We ran r2SCAN+rVV10 on yttrium orthoborate (YBO$_3$) (#62) and found that its V/N is 11.9 Å³ per atom. When YBO3 (Cmcm) is measured, the volume is 10.89 Å³/atom (diffraction).

We ran r2SCAN+rVV10 on a neutral cadmium vacancy (VCd) in Lu$_2$CdSe$_4$ (#227) (under cadmium-rich conditions) and found that its defect formation energy is 3.42 eV.

When Sr$_2$ZnN$_2$ (#139) is calculated with DFT (r2SCAN), the formation energy per atom is -0.72 eV atom⁻¹.

When SrPb3S4 (R-3m) is calculated with r2SCAN+rVV10, the total magnetic moment per atom is 0.00 Bohr magnetons per atom.

When sulfur in an interstitial position (S$_{\mathrm{i}}$) in La$_3$PbSn$_6$ (#65) is calculated with DFT (r2SCAN), the ΔV$_{rel}$(S_i) is 20.9 Å3 and the M$_{tot}$(host cell + one S atom) − M$_{tot}$(host cell) is 0.00 μ_B.

When NaTlS$_3$ (#36) is calculated with HSE06 with spin-orbit coupling, the calculated energy gap is 1.66 eV.

When TiVCu (#129) is calculated with DFT (r2SCAN), the shear modulus μ is 61 GPa and the Young modulus is 158 GPa.

We ran DFT (r2SCAN) on a neutral holmium vacancy (VHo) in HoPtGe (#62) (remark: 4f moments left out) and found that its net moment change per monovacancy (ΔM$_{vac}$) is 0.00 μ_B.

We ran RPBE on the (110) facet of LaMg$_3$ (#225) and found that its ΔE_H (RPBE) is -0.41 eV.

When half-Heusler yttrium palladium bismuthide is calculated with r2SCAN+rVV10, the D$_{calc}$ is 9.10 g/cm³, the energy relative to the most stable decomposition products is -137 meV per atom and the cohesive energy per atom is 4.83 eV atom⁻¹.

We ran DFT (r2SCAN) on Mn$_3$Ru (#63) and found that its D$_{calc}$ is 7.96 g/cm³, its energy relative to the most stable decomposition products is 19 meV per atom, its cohesive energy per atom is 4.13 eV atom⁻¹ and its DOS at the Fermi level is 0.62 per eV per atom.

We ran hybrid DFT (HSE06) on α-bismuth tetratitanate and found that its calculated energy gap is 3.60 eV. In experiments on it, the optical gap is 3.24 eV (monoclinic, powder, UV-Vis diffuse reflectance).

When La$_8$Ge$_5$Bi (#82) is calculated with DFT (r2SCAN), the formation energy per atom is -0.99 eV atom⁻¹.

We ran DFT (r2SCAN) on Ce$_3$Rh$_7$Sb$_4$ (#12) and found that its V/N is 19.6 Å³ per atom.

When ZrSn$_2$O$_6$ (#162) is calculated with hybrid DFT (HSE06), the calculated minimum direct energy gap is 5.00 eV and the bandgap calculated with spin–orbit coupling (SOC) is 5.00 eV.

We ran the RPA on formation and cohesion (on r2SCAN's orbitals) on Ca$_2$Bi (#139) and found that its RPA energy of formation ΔE$_f$ is -0.87 eV atom⁻¹ and its RPA atomization energy per atom is 2.75 eV atom⁻¹.

We ran DFT (r2SCAN) on the (123) surface of AuZn4 (I4/m) and found that its surface energy σ is 0.83 J m⁻².

We ran r2SCAN+rVV10 on Ti$_2$V$_4$O$_9$ (#165) and found that its shear modulus μ is 94 GPa and its Young modulus is 248 GPa.

We ran optB86b-vdW on Hf$_3$Te$_2$ (#139) and found that its total magnetic moment per atom is 0.00 Bohr magnetons per atom.

When Hf$_2$Nb$_2$Rh (#139) is calculated with DFT (r2SCAN), the V/N is 18.2 Å³ per atom.

When Er$_2$TeS$_2$ (#71) is calculated with hybrid DFT (HSE06) (remark: 4f levels left out), the calculated minimum direct energy gap is 2.83 eV and the bandgap calculated with spin–orbit coupling (SOC) is 2.35 eV.

We ran DFT (r2SCAN) on Ni$_3$AlO$_6$ (#164) and found that its formation energy per atom is -1.58 eV atom⁻¹.

We ran DFT (r2SCAN) on the (107) surface of Tc2Al (I4/mmm) and found that its surface energy σ is 2.98 J m⁻².

We ran DFT (r2SCAN) on the (201) facet of Ba$_3$PdZn$_2$ (#12) and found that its surface energy σ is 0.40 J m⁻².